Simulation summary

According to HSE06, Y2ZrSe5 (Pnma) has a theoretical energy band gap of 1.62 eV.
At the HSE06+D3 level, B1 F7 Pb2 (Cm, #8) shows a theoretical energy band gap of 6.69 eV.
According to PBEsol, Cu3Au-type Pt3Zn has a theoretical energy band gap of 0.00 eV.
According to r2SCAN+rVV10, potassium hexabromoplatinate (P4/mnc, #128) has a theoretical energy band gap of 1.56 eV.
According to r²SCAN, Hf2 S6 Ti1 Tl1 (P-62m, #189) has a theoretical energy band gap of 0.00 eV.
According to HSE06, Cu1 Ga1 I4 (I-4, #82) has a theoretical energy band gap of 2.76 eV.
According to HSE06, lutetium gallium garnet (Ia-3d, #230) has a theoretical energy band gap of 5.21 eV. In the lab, it shows an optical gap of 5.53 eV (295 K, absorption onset).
At the r²SCAN level, O12 Sc4 Sn3 (P-1, #2) shows a theoretical energy band gap of 3.79 eV.